## PtCu3 (Pm-3m)
SevenNet-0 (machine-learned potential) results
remark: without LO-TO splitting
top zone-centre optical mode: 215 1/cm

## perovskite RbMnF3 (Pm-3m)
PBEsol results
Hill shear modulus: 30.65 GPa
Hill-averaged Young's modulus: 80.14 GPa
maximum local spin moment: 4.102 μB
Hill-averaged Poisson ratio: 0.307
polycrystalline P-wave velocity: 5.002 km s⁻¹
polycrystalline transverse sound velocity: 2.638 km s⁻¹
expt.: shear modulus 34.1 GPa (cubic perovskite, 295 K, Hill average of single-crystal elastic constants, ultrasonic pulse), Poisson's ratio 0.283 (perovskite (cubic), 295 K, Hill average from single-crystal constants, ultrasonic pulse), longitudinal speed of sound 5.109 km/s (perovskite (cubic), 295 K, Hill average from single-crystal constants, ultrasonic pulse), transverse speed of sound 2.811 km/s (cubic perovskite, 295 K, Hill average of single-crystal elastic constants, ultrasonic pulse)

## SrMnOTe (Cmcm)
r2SCAN results
mean density of states in a window of roughly ±0.2 eV centred on E_F: 0.262 states/eV per atom
spin polarization P close to the Fermi level: -15.22 %
maximum local spin moment: 3.302 μB

## SiSI2 (C2/m)
vdW-DF results
enthalpy of formation: -0.24 eV/atom

## cubic Mn₇CdO₁₂
r2SCAN results
total magnetic moment per atom: 1.35 μB per atom

## hexagonal ReB2 (P63/mmc)
PBEsol results
cell volume per atom: 9.0 Å^3/atom
expt.: volume 9.08 Å³/atom (diffraction)

## K₂PdC₂ (P-3m1), -2.25% biaxial strain in the (10-10) plane
WC results
remark: doubtful
effective mass of electrons: 0.34 m0

## rock salt HfN
vdW-DF-cx results
mean density of states in a window of roughly ±0.2 eV centred on E_F: 0.297 states/eV per atom
Fermi velocity averaged over the Fermi surface: 11.21 10⁵ m/s
Hill shear modulus: 158.6 GPa
Hill-averaged Young's modulus: 400.5 GPa
second-order elastic constant C11: 608.7 GPa
second-order elastic constant C12: 117.6 GPa
expt.: shear modulus 202 GPa (cubic), Young's modulus 420 GPa (ceramic, 298 K, stoichiometric, porosity unknown), C11 679 GPa (rock salt), C12 119 GPa (rock salt)

## LaMnZn2 (P4/mmm), on the lattice of LaMnAu2
LDA (VWN) results
mean density of states in a window of roughly ±0.2 eV centred on E_F: 0.859 states/eV per atom
Fermi velocity averaged over the Fermi surface: 3.197 10⁵ m/s
spin polarization P close to the Fermi level: -21.51 %
maximum local spin moment: 3.409 μB

## CoSe (P6₃/mmc)
PBEsol results
minimum optical phonon frequency ω_min at the Γ point (imaginary modes negative): 99.88 1/cm

## CoAgCu (P3m1)
PET-OMat-S (machine-learned potential) results
remark: not the ground state
enthalpy of formation: 0.28 eV/atom

## NbWAsP3 (Cm), +2.4% biaxial strain in the (001) plane
rev-vdW-DF2 results
mean density of states in a window of roughly ±0.2 eV centred on E_F: 0.463 states/eV per atom
total energy per atom referenced to zero strain: 14.21 meV/atom
average in-plane stress (tensile positive): 5.352 GPa

## fluorite-type CrH₂
PBE results
remark: not the ground state
cell volume per atom: 5.8 Å^3/atom

## HfNi₄Sn (F-43m)
r2SCAN results
lattice constant a: 6.836 Å
volumetric mass density: 11.06 g/cc
average nearest-neighbor distance: 2.550 Å
shortest bond length from Hf to its first coordination sphere: 2.833 Å
longest Hf–neighbour distance in the first coordination sphere: 2.960 Å

## Cd₂HgS₃ (P3m1), +1% biaxial strain in the (0001) plane
PBEsol0 results
calculated smallest direct gap: 1.853 eV

## GeH₂ (P4₃2₁2), +3.38% shear strain between [100] and [001]
HSE06@PBE results
calculated energy gap: 1.51 eV

## RbGaH₄ (I-4m2), +1.5% shear strain between [001] and [110]
HSE06@PBE results
calculated smallest direct gap: 4.925 eV

## Na₆PBi (P-6m2), +0.75% biaxial strain in the (0001) plane
r2SCAN results
total energy per atom referenced to zero strain: 3.380 meV/atom
average in-plane stress (tensile positive): 0.445 GPa

## ordered Cd₀.₇₅Hg₀.₂₅Te (P3m1)
PBEsol results
cell volume per atom: 34.3 Å^3/atom

## In2Ga6Te3Se5 (P3m1)
vdW-DF-cx results
cell volume per atom: 28.6 Å^3/atom

## CoNiAl₂ (P4/mmm), -1.2% biaxial strain in the (110) plane
PBE results
mean density of states in a window of roughly ±0.2 eV centred on E_F: 0.603 states/eV per atom
Fermi velocity averaged over the Fermi surface: 4.060 10⁵ m/s
spin polarization P close to the Fermi level: 1.52 %
maximum local spin moment: 0.403 μB
total energy per atom referenced to zero strain: 1.197 meV/atom
average in-plane stress (tensile positive): -1.161 GPa

## B₂AsSb (R3m)
PET-OMAD-S (machine-learned potential) results
cell volume per atom: 15.7 Å^3/atom

## InS, nanosheet, -1% biaxial strain in its plane
HSE06@PBE results
EA: 3.45 eV

## CdPbSSe (R3m), -0.8% biaxial strain in the (0001) plane
CHGNet 0.3.0 (machine-learned potential) results
total energy per atom referenced to zero strain: 0.426 meV/atom
average in-plane stress (tensile positive): -0.324 GPa

## SiGe (R-3m), -0.5% biaxial strain in the (0001) plane
GFN1-xTB (tight binding) results
total energy per atom referenced to zero strain: 0.622 meV/atom
average in-plane stress (tensile positive): -0.811 GPa

## Cr2MoCN2 (Amm2), at 4 GPa
PBEsol results
cell volume per atom: 8.5 Å^3/atom

## Ca₂ZnN₂ (I4/mmm)
PET-OMAD-S (machine-learned potential) results
cell volume per atom: 15.6 Å^3/atom
expt.: volume 16.26 Å³/atom (diffraction)

## La₃Ni₄Si₄ (Immm), +1% biaxial strain in the (001) plane, other dimensions held
PET-MAD-S 1.6 (machine-learned potential) results
total energy per atom referenced to zero strain: 2.386 meV/atom
average in-plane stress (tensile positive): 2.015 GPa

## orthorhombic BaTiO₃
r2SCAN results
cell volume per atom: 13.0 Å^3/atom
expt.: volume 12.87 Å³/atom (diffraction)

## MgInP₂C₂ (Pmm2), on the lattice of MgInB2C2
PBEsol results
mean density of states in a window of roughly ±0.2 eV centred on E_F: 0.420 states/eV per atom

## ordered Si₀.₅Ge₀.₅O₂ (P2₁/c), +0.75% biaxial strain in the (001) plane
HSE06@PBE results
calculated energy gap: 4.98 eV

## K2PtCl6-type Rb₂TiCl₆
PET-OMat-S (machine-learned potential) results
minimum optical phonon frequency ω_min at the Γ point (imaginary modes negative): 20.77 1/cm